Crystal & Symmetry & System & Theory & Remark & Result & observed \\
\hline
Ba3Ni2O5 & Immm, No. 71 & - & r²SCAN & - & formation energy per atom -2.14 eV/atom & - \\
CHI3 & P63, No. 173 & at 3 GPa & HSE06+D3 & - & length of lattice vector a 6.470 Å; unit-cell edge length c 6.913 Å; volumetric mass density 5.218 g/cm^3; average nearest-neighbour interatomic distance 1.704 Å; average distance from the I site to the atoms in its nearest-neighbour shell 2.116 Å & - \\
CuMn2Se4 & Fd-3m & spins up-up-down-down & r²SCAN & - & largest single-site spin moment (m_max) 3.720 μ_B & - \\
Li4BiMn3O8 & R-3m, No. 166 & - & PBE+U & - & largest single-site spin moment (m_max) 4.370 μ_B & - \\
La2Ir3CuZn4 & P-4m2, No. 115 & - & PBEsol & - & wavenumber of the lowest-lying optical phonon at the Brillouin zone centre (negative if imaginary) 44.25 1/cm & - \\
C2H8IN & C2/m, No. 12 & at 4.5 GPa & PET-OMAD-S+D3(BJ) (machine-learned potential) & doubtful: it relaxed to a cell whose proportions differ from the given one's by over 8% & wavenumber of the lowest-lying optical phonon at the Brillouin zone centre (negative if imaginary) 47.49 1/cm & - \\
Mg4ZrAg5 & P4/mmm, No. 123 & +1% biaxial strain in the (110) plane & r²SCAN & - & volume per atom 18.5 A^3/atom & - \\
bismuth niobate & Cmc21, No. 36 & - & PET-OMat-S (machine-learned potential) & - & volume per atom 14.7 A^3/atom & BiNbO4 (P-1): volume = 13.55 Å³/atom (diffraction) \\
Hf2Co3NiSi4 & P-4m2, No. 115 & - & PET-OMat-S (machine-learned potential) & - & elastic constant C44 99.01 GPa; Poisson's ratio (Voigt–Reuss–Hill average) 0.289; speed of sound (longitudinal, polycrystalline) 5.872 km/s; S-wave velocity of the polycrystalline material 3.201 km/s; Debye temperature from elastic constants 447.5 K & - \\
Ruddlesden-Popper Ba2ZrO4 & I4/mmm, No. 139 & +1% uniaxial strain along [001] & HSE06 & - & ⟨ε_⊥⟩ -0.241 % & - \\
NaHoO2 & R-3m & - & PBEsol & - & length of lattice vector a 3.378 Å; unit-cell edge length c 16.48 Å; volumetric mass density 6.730 g/cm^3; average nearest-neighbour interatomic distance 2.331 Å & - \\
NaHgSe & C2/m & - & PET-MAD-S 1.6 (machine-learned potential) & - & volume per atom 28.8 A^3/atom & - \\
W2RuAg & P4/mmm & - & LDA & - & electronic density of states near the Fermi level (within about 0.2 eV) 0.600 states/eV per atom; mean Fermi speed 4.717 10⁵ m/s & - \\
NaLa2TaO6 & P21/c & - & HSE06 & - & calculated bandgap energy 5.72 eV & - \\
Hf2V3Fe & R-3m & - & RPA@r2SCAN & - & formation energy per atom -0.17 eV/atom & - \\
InAl5As3Sb3 & P3m1, No. 156 & - & HSE06 & - & calculated bandgap energy 1.04 eV & - \\
C18H8B2N4O4 & P-1, No. 2 & at 1 GPa & HSE06+D3(BJ) & - & volume per atom 10.5 A^3/atom & C18H8B2N4O4 (P-1) at ambient pressure: volume = 11.64 Å³/atom (173 K, diffraction) \\
ruthenium(VIII) oxide & C2/c, No. 15 & -3% biaxial strain in the (100) plane & PET-OMAD-S+D3(BJ) (machine-learned potential) & - & energy relative to the unstrained structure 2.093 meV per atom; mean in-plane stress σ_∥ (positive = tensile) -0.815 GPa & - \\
Ti4CrC2N3 & R3m, No. 160 & - & PBEsol+DMFT & - & long-time d-shell moment in the paramagnet (maximum over sites) 1.872 μ_B; largest unscreened (instantaneous) d-shell local moment 2.429 μ_B & - \\
C14H12F12I2N2 & P-1, No. 2 & at 4 GPa & HISS & - & calculated direct band gap 5.566 eV & - \\
Ta7Ni & Pm-3, No. 200 & - & r²SCAN & - & electronic density of states near the Fermi level (within about 0.2 eV) 1.164 states/eV per atom; VRH shear modulus G 80.90 GPa; VRH Young's modulus 214.5 GPa; elastic constant C11 334.8 GPa; elastic constant C12 139.8 GPa; elastic constant C44 71.40 GPa & - \\
zirconium ditelluride & P63/mmc, No. 194 & - & rev-vdW-DF2 & doubtful: the average over energy may be far from the value at the Fermi level itself, and can even change the other way & electronic density of states near the Fermi level (within about 0.2 eV) 0.375 states/eV per atom & - \\
Ni2Cu7 & Immm, No. 71 & - & MACE-MPA-0 (machine-learned potential) & - & bulk modulus B 144 GPa & - \\
InGaSSe & Pmn21, No. 31 & -1% biaxial strain in the (001) plane & LDA & doubtful: it relaxed to a cell whose proportions differ from the given one's by over 8% & electron band mass 0.19 m₀ & - \\